Simulation summary

## YSn₃S₆ (P2₁/m)
DFT (r2SCAN) results
field gradient Vzz (Y): 3.37 ×10²¹ V/m²
field gradient's asymmetry (Y): 0.43

## Hf₂ZrRh (P4/mmm)
DFT (r2SCAN) results
states at the Fermi level: 0.86 per eV per atom

## palladium diselenide (PdSe₂) (C2/c)
hybrid DFT (HSE06) results
calculated least direct gap: 0.76 eV
calculated band gap with spin-orbit coupling: 0.70 eV
calculated least direct gap with spin-orbit coupling: 0.75 eV
expt.: PdSe2 (layered pentagonal, Pbca): band gap 0.49 eV (300 K, photoconductor spectral response)

## TaNbIn (I4mm)
DFT (r2SCAN) results
calculated band gap with spin-orbit coupling: 0.00 eV